r2SCAN+U+rVV10 gives VLaO₃ (C2/c) an average volume per atom of 12.0 Å³ per atom. When VLaO3 (Pnma) is measured, the volume is 12.11 Å³/atom (diffraction). r2SCAN+rVV10 gives CdKCs₂Cl₅ (Pmm2) an average volume per atom of 34.0 Å³ per atom. r2SCAN gives CuPd₂Ge (Fm3̄m) an average volume per atom of 13.9 Å³ per atom. PBE gives Be₃Ir₄B (Cmmm) an average volume per atom of 10.7 Å³ per atom. r2SCAN+U gives PtCoO₃ (Fddd) an average volume per atom of 11.4 Å³ per atom. r2SCAN+D4 predicts that NH₄PF₄ (C2/m) has an average volume per atom of 12.0 Å³ per atom. HSE06 gives SnO2 (Cmmm) an average volume per atom of 13.1 Å³ per atom. As measured, SnO2 (P42/mnm) has a volume of 11.91 Å³/atom (diffraction). r2SCAN+U predicts that MnNiCaO₅ (P1̄) has an average volume per atom of 11.3 Å³ per atom. r2SCAN gives MgNiRhGa (F-43m) an average volume per atom of 13.3 Å³ per atom. r2SCAN+U predicts that Cs2NiF5 (P4/mmm) has an average volume per atom of 20.9 Å³ per atom. r2SCAN predicts that SrP (P6̄2m) has an average volume per atom of 28.5 Å³ per atom. In experiments on it, the volume is 28.14 Å³/atom (diffraction). r2SCAN predicts that CoNS (Pca2₁) has an average volume per atom of 10.0 Å³ per atom. PBE gives HoRbSe₂ (R3̄m) an average volume per atom of 30.8 Å³ per atom. Experiment gives it a volume of 29.92 Å³/atom (273 K, diffraction). r2SCAN gives Ni₂KAs₂ (I4/mmm) an average volume per atom of 20.1 Å³ per atom. r2SCANh gives LiZnN (F-43m) an average volume per atom of 9.5 Å³ per atom. Measurements on it find a volume of 9.67 Å³/atom (diffraction). r2SCAN gives FeCaN₂ (P1̄) an average volume per atom of 13.2 Å³ per atom. r2SCAN+rVV10 gives TlF-I (P4/nmm) an average volume per atom of 21.4 Å³ per atom. Measurements on TlF (P4/nmm) find a volume of 21.91 Å³/atom (diffraction). r2SCAN gives AgNa₂H₃ (Cmc2₁) an average volume per atom of 14.3 Å³ per atom. r2SCAN gives Pd₆Mn₇Ge₅ (P6̄2m) an average volume per atom of 15.4 Å³ per atom. r2SCAN+rVV10 gives Eu2PO3N (P21/m) an average volume per atom of 13.8 Å³ per atom. r2SCAN gives BaTl₄SBr₄ (I4/mmm) an average volume per atom of 36.3 Å³ per atom. r2SCAN+rVV10 gives InAuCs₂I₆ (I4/mmm) an average volume per atom of 42.1 Å³ per atom. r2SCAN gives AlTi₂Ge₂ (Pmmn) an average volume per atom of 15.8 Å³ per atom. r2SCAN gives MnAcAsO (P4/nmm) an average volume per atom of 20.7 Å³ per atom. r2SCAN predicts that W₄VSiB₂ (I4/mcm) has an average volume per atom of 12.2 Å³ per atom. r2SCAN+rVV10 predicts that PaTlS₃ (Pm3̄m) has an average volume per atom of 28.4 Å³ per atom. r2SCAN+rVV10 predicts that Rb2AgVSe4 (Fddd) has an average volume per atom of 30.1 Å³ per atom. In the lab, it shows a volume of 30.71 Å³/atom (diffraction). r2SCAN+rVV10 gives Th₂MgN₃I (P3̄m1) an average volume per atom of 19.6 Å³ per atom. HSEsol predicts that BeNaSb (P6₃/mmc) has an average volume per atom of 22.6 Å³ per atom. In experiments on BeNaSb (P63/mmc), the volume is 23.10 Å³/atom (diffraction). r2SCAN predicts that TlNpO3 (Pm-3m) has an average volume per atom of 16.0 Å³ per atom. PBE predicts that Cu4TiSe4 (P-43m) has an average volume per atom of 20.2 Å³ per atom. r2SCAN+rVV10 predicts that Ti₃CrRbO₈ (Cm) has an average volume per atom of 11.6 Å³ per atom.